Calculated properties

We ran vdW-DF-cx on 1T-tin diselenide and found that its atomic volume is 25.7 A^3/atom. In experiments on it, the volume is 25.74 Å³/atom (diffraction). When ScInN2 in Pmmn is calculated with r2SCAN+rVV10, the atomic volume is 12.0 A^3/atom.